DFT results

wurtzite boron nitride, +2% biaxial strain in the (11-20) plane
functional: DFT-PBEsol
total (electronic + ionic) dielectric constant: 7.0
experiment: unstrained BN (cubic): static permittivity = 7.1 (polycrystal, 298 K, hot-pressed compact of crystallites, infrared reflectivity oscillator analysis)

bcc elemental bismuth
functional: MS2
average volume per atom: 29.8 Å3/atom
experiment: Bi (R-3m): volume = 35.39 Å³/atom (diffraction)

Co3NiSi8 (space group Cmmm), -4.5% biaxial strain in the (001) plane
functional: DFT (LDA)
DOS within ~0.4 eV of EF: 0.255 states/eV per atom

HfSi2N4 (space group P21/m)
functional: DFT-r2SCAN
average volume per atom: 12.2 Å3/atom

InGa5Se4S2 (space group Cm), +2.4% biaxial strain in the (100) plane
functional: MACE-MPA-0+D3(BJ) (machine-learned potential)
energy relative to the unstrained structure: 4.380 meV atom⁻¹
average in-plane stress (tensile positive): 1.055 GPa

Cd2TiSnO6 (space group R3)
functional: DFT-PBEsol
reciprocal of the direction-averaged inverse hole effective mass: 1.249 m0

Co3Pd (space group R-3m)
functional: DFT (LDA)
DOS within ~0.2 eV of EF: 1.145 states/eV per atom
⟨vF⟩: 2.929 10⁵ m/s
DOS spin polarization near EF: -69.43 %
maximum site-projected spin moment: 1.689 Bohr magnetons

ordered Al0.75In0.25N (space group Amm2), Imm2 order
functional: WC
remark: doubtful: it includes the strain energy of another functional's geometry
ΔHf: -1.01 eV per atom